First-principles data

| Compound | Symmetry | Case | Theory | Remark | Highest Γ-point phonon frequency [1/cm] | experiment |
|---|---|---|---|---|---|---|
| wurtzite GaAs | P63mc | - | PW91 | without LO-TO splitting | 258 | GaAs (P63mc): highest zone-centre phonon 267 cm⁻¹ (nanostructure, Raman scattering at room temperature) |
| MgTiO3 | I4/mcm | - | GGA-PBE | without LO-TO splitting | 860 | MgTiO3 (R-3): highest zone-centre phonon 714 cm⁻¹ (powder, 293 K, Raman spectroscopy) |
| Mg$_6$S$_3$SeTe$_2$ | Pmm2 | - | MACE-MPA-0 (machine-learned potential) | without LO-TO splitting | 341 | - |
| FeP (iron monophosphide) | P6$_3$/mmc | - | LDA | without LO-TO splitting | 379 | - |
| GaAlP$_2$ | P$\bar{4}$m2 | +3% [100] uniaxial strain | GGA-PBEsol | without LO-TO splitting | 433 | - |
| graphite (carbon) | P6$_3$/mmc | +3.38% [1$\bar{1}$00]/[11$\bar{2}$0] shear strain | rVV10 | without LO-TO splitting | 1573 | unstrained C (hexagonal graphite, P63/mmc): highest zone-centre phonon 1588 cm⁻¹ (298 K, E1u mode, infrared-active, infrared reflectance) |
| Pb2CO2 | I-4m2 | - | MACE-MPA-0+D3(BJ) (machine-learned potential) | without LO-TO splitting | 512 | - |
| BaSrZr$_2$O$_6$ | Amm2 | - | SevenNet-0+D3(BJ) (machine-learned potential) | without LO-TO splitting | 758 | - |
| RbAu (rubidium auride) | Pm$\bar{3}$m | - | PBE+D3 | without LO-TO splitting | 76 | - |
| hcp iridium | P6$_3$/mmc | - | GGA-PBEsol | without LO-TO splitting | 204 | - |
| δ′-niobium nitride | P6$_3$/mmc | biaxially strained by +1% in the (0001) plane | GGA-PBEsol | without LO-TO splitting | 653 | - |
| GeSe$_2$ (germanium diselenide) | - | atomically thin sheet, isotropic in-plane strain of +0.8% | GGA-PBEsol | without LO-TO splitting | 281 | - |
| Sr2ZrSnO6 | Fm-3m | - | PET-OMat-S (machine-learned potential) | without LO-TO splitting | 800 | - |
| HfTiAl$_3$C$_4$ | P$\bar{6}$m2 | - | PET-OMat-S (machine-learned potential) | without LO-TO splitting | 836 | - |
| Bi (bismuth) | I4$_1$/amd | - | r²SCAN | without LO-TO splitting | 69 | Bi (A7, R-3m): highest zone-centre phonon 2.9 THz (A1g mode, pump-probe coherent phonon) |
| Cd2SeS | P-4m2 | +1.5% biaxial strain in the (001) plane, other dimensions held | GGA-PBEsol | without LO-TO splitting | 238 | - |